Simulation summary

[PBE+D3] 1T-stannic selenide: calculated VBM–CBM gap = 0.28 eV; vs experiment: band gap 1.0 eV (n-type)
[HSE06+D3(BJ)] YSc3InN5 (I4mm), (110) surface, 6.9 Å film: calculated minimum direct band gap = 1.957 eV
[revPBE] InSn3 (I4/mmm): E_form = 0.07 eV/atom
[PBE+D3(BJ)] 1T-HfSe2 (P-3m1), sheet, 1 layer: average distance from each atom to its closest neighbor = 2.672 Å, vertical height h between the lowest and highest atoms = 3.164 Å, cell parameter a = 3.730 Å
[r2SCAN+rVV10] hexagonal boron nitride (P-6m2, hexagonal), two-dimensional structure, 1 layer: E_form = -1.35 eV/atom
[MACE-MPA-0 (machine-learned potential)] trigonal MnFeNi (P3m1, trigonal), neutral vacant iron site, 27-atom cell, from the pure elements: formation energy E_f = 1.48 eV
[DFT (r2SCAN)] ScAl2N3 (P63mc), neutral N vacancy (next to 4 Al), 48-atom cell: average outward breathing displacement of the defect's nearest neighbours = 0.007 Å, greatest distance moved by any host atom = 0.064 Å
[r2SCAN0+D4] trigonal Li2FCl(11-20) surface (P3m1, trigonal), 10.7 Å film: VBM depth below vacuum = 8.90 eV
[WC] NiAs-type SnCu(10-10) surface (P6_3/mmc, hexagonal), 3.5 Å film: electronic density of states near the Fermi level (within about 0.2 eV) = 0.476 states/eV per atom
[DFT-PBE] shandite Co3Sn2S2: cell parameter a = 5.386 Å, c = 13.19 Å; vs experiment: a = 5.375 Å (shandite, X-ray diffraction)
[DFT (LDA)] monoclinic IrPtSi2 (P2_1/m, monoclinic): electronic density of states near the Fermi level (within about 0.2 eV) = 0.132 states/eV per atom
[vdW-DF-C09] orthorhombic SrCaTiSnO6 (Pmmm, orthorhombic) (remark: doubtful): electron effective mass = 1.68 m_0
[DFT-PBEsol] M'-yttrium orthotantalate(010) surface, 5.5 Å film (remark: doubtful: it includes the strain energy of another functional's geometry): specific surface energy = 0.69 J/m²
[DFT-PBEsol] monoclinic LuScSi2O7 (C2, monoclinic), neutral vacant oxygen site (site 4 of 4), 33-atom cell, from the pure elements: formation energy E_f = 5.94 eV
[DFT-PBE] orthorhombic TiIrSi (Pnma, orthorhombic), neutral silicon-on-iridium antisite, 24-atom cell (remark: doubtful: the average over energy may be far from the value at the Fermi level itself, and can even change the other way): electronic density of states near the Fermi level (within about 0.4 eV) = 0.583 states/eV per atom
[DFT-PBEsol] CuCrF4 (Cmmm): lowest optical phonon frequency at Γ (imaginary shown as negative) = 46.32 cm⁻¹